We ran r2SCAN+D3(BJ) on tetragonal Zr2SiAsTe2 (P-4m2) (biaxial ε∥ = +2.25%, (001) plane) (remark: without LO-TO splitting) and found that its highest optical phonon frequency at Γ is 342 cm⁻¹.
We ran HSE06+D3 on Zr2PtS6 (P-3m1) (+1% uniaxial strain along [1-100]) (remark: without LO-TO splitting) and found that its highest optical phonon frequency at Γ is 370 cm⁻¹.
When trigonal B3PAsSb (P3m1) (biaxial ε∥ = -2.25%, (0001) plane) is calculated with PET-MAD-S 1.6 (machine-learned potential) (remark: without LO-TO splitting), the highest optical phonon frequency at Γ is 815 cm⁻¹.
When K2ZnS2 (Ibam) is calculated with DFT (r2SCAN) (remark: without LO-TO splitting), the highest optical phonon frequency at Γ is 305 cm⁻¹.
We ran DFT (r2SCAN) on In3BN2As2 (Cm) (on the lattice of Ga3BN2As2) (remark: without LO-TO splitting) and found that its highest optical phonon frequency at Γ is 999 cm⁻¹.
When rhombohedral Mg2AgZn3 (R-3m) is calculated with hybrid DFT (HSE06) (remark: without LO-TO splitting), the highest optical phonon frequency at Γ is 266 cm⁻¹.
We ran DFT (PBEsol) on orthorhombic Ba4SeTe3 (Pmmm) (remark: without LO-TO splitting) and found that its highest optical phonon frequency at Γ is 121 cm⁻¹.
We ran EAM (force field) on tetragonal WFe2Ni (P4/mmm) (under 5 GPa) (remark: doubtful: it relaxed to a cell whose proportions differ from the given one's by over 8%; without LO-TO splitting) and found that its highest optical phonon frequency at Γ is 326 cm⁻¹.
When trigonal TaSi2C3 (P3m1) is calculated with DFT (r2SCAN) (remark: without LO-TO splitting), the highest optical phonon frequency at Γ is 801 cm⁻¹.
We ran MACE-MPA-0 (machine-learned potential) on CaZrHf2O7 (C2) (remark: without LO-TO splitting) and found that its highest optical phonon frequency at Γ is 784 cm⁻¹.
When tetragonal In2GaAl2N5 (I-4m2) is calculated with DFT (PBEsol) (remark: without LO-TO splitting), the highest optical phonon frequency at Γ is 712 cm⁻¹.
We ran DFT (r2SCAN) on cubic Ca6SnSe2S6 (Fm-3m) (remark: without LO-TO splitting) and found that its highest optical phonon frequency at Γ is 297 cm⁻¹.
We ran DFT (PBEsol) on Ba2BiTaO6 (C2/m) (+1% uniaxial strain along [001]) (remark: without LO-TO splitting) and found that its highest optical phonon frequency at Γ is 754 cm⁻¹.
When monoclinic W2TaMo3 (P2/m) is calculated with DFT (PBEsol) (remark: without LO-TO splitting), the highest optical phonon frequency at Γ is 248 cm⁻¹.
When CaCu5-type SrPt5 (biaxial ε∥ = -1.2%, (10-10) plane) is calculated with DFT (r2SCAN) (remark: without LO-TO splitting), the highest optical phonon frequency at Γ is 214 cm⁻¹.
We ran DFT (PBEsol) on cubic CaZrF6 (Fm-3m) (+1.6% biaxial strain in the (001) plane) (remark: without LO-TO splitting) and found that its highest optical phonon frequency at Γ is 604 cm⁻¹. In the lab, unstrained CaZrF6 (Fm-3m) shows a highest zone-centre phonon of 637 cm⁻¹ (powder, 295 K, micro-Raman).
We ran vdW-DF2 on trigonal GaAl3N2P2 (P3m1) (biaxially strained by +4.5% in the (0001) plane, cell otherwise fixed) (remark: without LO-TO splitting) and found that its highest optical phonon frequency at Γ is 625 cm⁻¹.
When trigonal CaSn2Se3 (P-3m1) is calculated with DFT (r2SCAN) (remark: without LO-TO splitting), the highest optical phonon frequency at Γ is 210 cm⁻¹.
When rhombohedral GaAlP2 (R3m) (biaxial ε∥ = +0.75%, (0001) plane) is calculated with GFN1-xTB (tight binding) (remark: without LO-TO splitting), the highest optical phonon frequency at Γ is 362 cm⁻¹.
When α-silver gallium oxide ([11-20]–[0001] shear strain: +4.5%) is calculated with DFT (r2SCAN) (remark: without LO-TO splitting), the highest optical phonon frequency at Γ is 669 cm⁻¹. In the lab, unstrained AgGaO2 (3-layer polytype, R-3m) shows a highest zone-centre phonon of 674 cm⁻¹ (powder, Raman).
We ran PET-OMAD-S (machine-learned potential) on monoclinic NbW4Mo (C2/m) (under 4 GPa) (remark: without LO-TO splitting) and found that its highest optical phonon frequency at Γ is 268 cm⁻¹.
When trigonal Pt3Au2 (P-3m1) (biaxial ε∥ = +2%, (11-20) plane) is calculated with EAM (force field) (remark: without LO-TO splitting), the highest optical phonon frequency at Γ is 139 cm⁻¹.
When tetragonal W3Mo2Ru (P4/mmm) is calculated with PET-OMAD-S (machine-learned potential) (remark: without LO-TO splitting), the highest optical phonon frequency at Γ is 244 cm⁻¹.
When Ga3AlP4 (P-4m2) is calculated with DFT (PBEsol) (remark: without LO-TO splitting), the highest optical phonon frequency at Γ is 451 cm⁻¹.